Task: estimate the GGA-PBE result for ordered In0.5AlGa0.5S3 (Cm).
Answer: average distance from the S site to its first coordination shell 2.313 Å

Task: estimate the GGA-PBE result for Mn3AgN (P-4m2).
Answer: DOS within ~0.4 eV of EF 0.781 states/eV per atom and largest atomic spin magnetic moment 3.112 μB
When Mn3AgN (Pm-3m) is measured, the ordered moment is 3.1 μB (for Mn, at 4.2 K).

Q: What does LAK give for HfTiN2 (P4/mmm) (+2% biaxial strain in the (001) plane)?
A: The theoretical Eg is 0.0 eV.

Task: estimate the LDA result for Y6AlC2Pb (P4/mmm) (-1% biaxial strain in the (001) plane).
Answer: εzz (z normal to the (001) plane) 0.350 %

Task: estimate the PET-OMat-S (machine-learned potential) result for Ga2BAs2Sb (Cm).
Answer: wavenumber of the lowest-lying optical phonon at the Brillouin zone centre (negative if imaginary) 63.27 1/cm

Q: What does GGA-PBEsol give for 10H-SiC (P3m1) (+3.6% biaxial strain in the (0001) plane)?
A: The static εr is 11.
In experiments on unstrained SiC (alpha, wurtzite, P63mc), the static permittivity is 10.2 (300 K).

Q: What does GGA-PBE give for Ni5La3P (Imma)?
A: The lattice parameter a is 7.351 Å, the lattice constant b is 12.83 Å and the cell length c is 6.907 Å.

Task: estimate the GGA-PBEsol result for ZnMnTe2 (Pmmm).
Answer: longest Zn–X distance (X = first-shell neighbor) 2.836 Å

Q: What does SevenNet-l3i5+D3(BJ) (machine-learned potential) give for NbNO (C2/m)?
A: The structural energy difference relative to the P21/c form is 97.85 meV atom⁻¹.

Task: estimate the GGA-PBEsol result for Ru2NbTi (Fm-3m).
Answer: Poisson's ratio (Voigt–Reuss–Hill average) 0.365, longitudinal wave speed cL in a polycrystal 5.975 km/s, transverse sound velocity vt of the polycrystalline aggregate 2.759 km/s and θD from elastic constants 376.8 K

Task: estimate the PET-MAD-S 1.6 (machine-learned potential) result for ordered Sn1.5Ge0.5C (Imm2).
Answer: wavenumber of the lowest-lying optical phonon at the Brillouin zone centre (negative if imaginary) 46.05 1/cm

Q: What does r²SCAN give for Cd2Sc (Fd-3m)?
A: The V/N is 22 Å3/atom.